Calculated properties

With the learned potential PET-MAD, at its own relaxed structure and not DFT's, we obtain for Zr2PSe2 in R-3m a V_0 (MLIP-relaxed structure) of 23.40 A^3/atom, a formation energy ΔE_f with structures relaxed and evaluated by a machine-learned interatomic potential of -1.583 eV atom⁻¹ and a MLIP energy above competing phases (MLIP-relaxed structures) of -11 meV atom⁻¹.

Calculations on RhRuZr3Sb3 in P3m1, trigonal with the learned potential PET-MAD, at its own relaxed structure and not DFT's yield a V_0 (MLIP-relaxed structure) of 22.39 A^3/atom, a formation energy ΔE_f with structures relaxed and evaluated by a machine-learned interatomic potential of -0.833 eV atom⁻¹ and a MLIP energy above competing phases (MLIP-relaxed structures) of 54 meV atom⁻¹.

With the learned potential PET-MAD, at its own relaxed structure and not DFT's, we obtain for Mo2N in Pa-3 a V_0 (MLIP-relaxed structure) of 11.96 A^3/atom, a formation energy ΔE_f with structures relaxed and evaluated by a machine-learned interatomic potential of -0.037 eV atom⁻¹ and a MLIP energy above competing phases (MLIP-relaxed structures) of 361 meV atom⁻¹. In experiments on Mo2N (I41/amd), the volume is 11.76 Å³/atom (diffraction). In experiments on Mo2N (phase not stated), the formation enthalpy is -19.5 kcal/mol (298.15 K, combustion calorimetry).

With the learned potential PET-MAD, at its own relaxed structure and not DFT's, we obtain for IrLu2Te in R-3m, rhombohedral a V_0 (MLIP-relaxed structure) of 24.85 A^3/atom, a formation energy ΔE_f with structures relaxed and evaluated by a machine-learned interatomic potential of -1.088 eV atom⁻¹ and a MLIP energy above competing phases (MLIP-relaxed structures) of 122 meV atom⁻¹.

Calculations on Th2TlO2 in I4/mmm, tetragonal with the learned potential PET-MAD, at its own relaxed structure and not DFT's yield a V_0 (MLIP-relaxed structure) of 21.28 A^3/atom, a formation energy ΔE_f with structures relaxed and evaluated by a machine-learned interatomic potential of -2.566 eV atom⁻¹ and a MLIP energy above competing phases (MLIP-relaxed structures) of 53 meV atom⁻¹.

With the learned potential PET-MAD, at its own relaxed structure and not DFT's, we obtain for Hf3N4 in C2/m a V_0 (MLIP-relaxed structure) of 13.03 A^3/atom, a formation energy ΔE_f with structures relaxed and evaluated by a machine-learned interatomic potential of -1.893 eV atom⁻¹ and a MLIP energy above competing phases (MLIP-relaxed structures) of -85 meV atom⁻¹. In experiments on Hf3N4 (I-43d), the volume is 10.75 Å³/atom (diffraction).

Calculations on Zr3HgN in Pm-3m with the learned potential PET-MAD, at its own relaxed structure and not DFT's yield a V_0 (MLIP-relaxed structure) of 18.11 A^3/atom, a formation energy ΔE_f with structures relaxed and evaluated by a machine-learned interatomic potential of -0.962 eV atom⁻¹ and a MLIP energy above competing phases (MLIP-relaxed structures) of 27 meV atom⁻¹.

Calculations on La2Rh3Cd in R-3m with the learned potential PET-MAD, at its own relaxed structure and not DFT's yield a V_0 (MLIP-relaxed structure) of 20.06 A^3/atom, a formation energy ΔE_f with structures relaxed and evaluated by a machine-learned interatomic potential of -0.624 eV atom⁻¹ and a MLIP energy above competing phases (MLIP-relaxed structures) of 81 meV atom⁻¹.